Simulation summary

crystal & symmetry & case & theory & remark & result & expt. \\
\hline
TiReB₂ & Amm2, no. 38 & - & DFT-r2SCAN & - & min. optical phonon freq. at Γ (imag. as negative) 205.7 1/cm & - \\
YC & R3̄m, no. 166 & - & HSE03 & - & density of electronic states g(E) within roughly 0.2 eV on either side of the Fermi level 0.373 states/eV per atom; average Fermi velocity 3.618 10⁵ m/s & - \\
Ga6PAs3Sb2 & P-4m2 & on the lattice of In6PAs3Sb2 & DFT-HSE06 & - & calculated band gap Eg 0.00 eV & - \\
Cu₅Au₃ & Cmmm, no. 65 & - & r2SCAN+SOC & - & mean atomic volume 13.8 Å^3/atom & - \\
AuNa₃O & Pm3̄m, no. 221 & - & MACE-MPA-0 (machine-learned potential) & - & mean atomic volume 20.5 Å^3/atom & - \\
SrMgPO4F & C2/c & on the lattice of CaMgPO4F & DFT-PBEsol & without LO-TO splitting & top zone-centre optical mode 1070 1/cm & - \\
AuGeSb & P3m1, no. 156 & - & DFT-HSE06 & - & compression modulus 80 GPa & - \\
ordered Al₀.₅Ga₀.₅Sb₀.₂₅As₀.₇₅ & Pmm2, no. 25 & (001) biaxial strain, ε = -0.75% & MACE-MPA-0+D3(BJ) (machine-learned potential) & - & min. optical phonon freq. at Γ (imag. as negative) 57.13 1/cm & - \\
Cu4Sn2S2TeSe3 & P1 & - & DFT (LDA) & doubtful: it includes the strain energy of another functional's geometry & formation enthalpy -0.19 eV atom⁻¹ & - \\
YTeBr & Pmmn, no. 59 & - & evGW0@PBEsol & - & calculated band gap Eg 2.47 eV & - \\
AlNiP & F4̄3m, no. 216 & - & PET-OMat-S (machine-learned potential) & - & mean atomic volume 13.6 Å^3/atom & - \\
HgSrF₄ & P4/nmm, no. 129 & (2+2) SL & DFT-r2SCAN & - & me* 0.58 mₑ & - \\
ordered In₀.₅Ga₀.₂₅Al₀.₂₅P₀.₇₅Sb₀.₂₅ & Cm, no. 8 & - & HISS & - & mh* (harmonic average over directions) 0.218 mₑ; maximum zone-centre vibrational frequency of the computational cell 397.9 1/cm; formation energy referenced to the R3m phases of In₃AlP₃Sb and Ga₃AlP₃Sb 13.05 meV atom⁻¹ & - \\
NiRhHg₄ & I4/mmm, no. 139 & - & DFT (LDA) & - & density of electronic states g(E) within roughly 0.4 eV on either side of the Fermi level 0.423 states/eV per atom & - \\
PtScP & F4̄3m, no. 216 & - & LAK & - & mean atomic volume 18.5 Å^3/atom & - \\
GaRuAl & Cmcm, no. 63 & - & r2SCAN+SOC & doubtful: the average over energy may be far from the value at the Fermi level itself, and can even change the other way & density of electronic states g(E) within roughly 0.2 eV on either side of the Fermi level 0.159 states/eV per atom & - \\
AlCu₂ & I4/mmm, no. 139 & using the Au₂Al cell parameters & DFT-HSE06 & - & calculated band gap Eg 0.00 eV & - \\
IrCo₃Ba₂As₄ & C222, no. 21 & - & DFT-r2SCAN & - & mean Co–neighbor distance (4 nearest neighbors) 2.327 Å & - \\
PtReHfSe₆ & P3m1, no. 156 & using the HfZrPtSe₆ cell parameters & r2SCAN+rVV10 & - & average nearest-neighbor distance ⟨dNN⟩ 2.590 Å; Re-site bond length averaged over the 6 nearest neighbours 2.582 Å & - \\
ordered NbOI₀.₅Br₁.₅ & P1, no. 1 & under uniaxial strain of +1% in the [010] direction & CHGNet 0.3.0+D3(BJ) (machine-learned potential) & - & mean atomic volume 23.5 Å^3/atom & - \\
Pb₄O₂F₂IBr & Cmm2, no. 35 & - & MS1 & - & formation enthalpy -1.43 eV atom⁻¹ & - \\
CaSc2O4 & Fd-3m & - & rigid-ion Morse (force field) & - & min. optical phonon freq. at Γ (imag. as negative) 170.6 1/cm & - \\
Fe₂RuIrSr₂Ge₄ & C222, no. 21 & - & BEEF-vdW & - & net spin moment 0.29 μB/atom & - \\
RbNaIn2Si2 & P4mm & on the lattice of KNaIn2Si2 & HSEsol & - & calculated band gap Eg 0.00 eV & - \\
ZnNb₂ & I4/mmm, no. 139 & - & DFT-r2SCAN & - & intrinsic resistivity at 300 K 48.6 μΩ·cm & - \\
Sr2Ca2SbBiO & I4mm & -1% uniaxial strain along [001] & r2SCAN+D4+SOC & - & energy difference ΔE with respect to the unstrained lattice 0.691 meV atom⁻¹; uniaxial normal stress (compression negative) -0.803 GPa & - \\
PdNiTe4 & P2/m & - & rVV10 & - & density of electronic states g(E) within roughly 0.2 eV on either side of the Fermi level 0.524 states/eV per atom; polycrystalline shear modulus in the Voigt-Reuss-Hill approximation 23.44 GPa; Young's modulus (Voigt–Reuss–Hill average) 61.53 GPa; Poisson's ratio (Voigt–Reuss–Hill average) 0.312; longitudinal sound speed in the polycrystalline material 3.393 km/s; vt (polycrystal) 1.772 km/s & - \\
Ga₂ZnSTe₂Se & P1, no. 1 & - & DFT-HSE06 & - & calculated band gap Eg 1.76 eV & - \\
SbAs₃N₄O₄ & P1, no. 1 & - & DFT-HSE06 & - & me* 0.52 mₑ & - \\
LaPdGaSn & R3m & - & DFT-r2SCAN & - & ρph(300 K) in the ab plane 24.96 μΩ·cm; phonon-limited resistivity along the c axis at room temperature 41.54 μΩ·cm; electron-phonon coupling parameter 0.413; electronic MFP λe (T = 300 K) 6.409 nm & - \\
SiP & R3m, no. 160 & using the GeP cell parameters & rVV10 & doubtful: the gap is so narrow that the bands may be crossed or inverted & calculated band gap Eg 0.06 eV & unstrained SiP (Cmc21): band gap 1.71 eV \\
ordered ZnS₀.₇₅Te₀.₂₅ & P3m1, no. 156 & - & PET-OMAD-S (machine-learned potential) & - & formation enthalpy -0.67 eV atom⁻¹ & - \\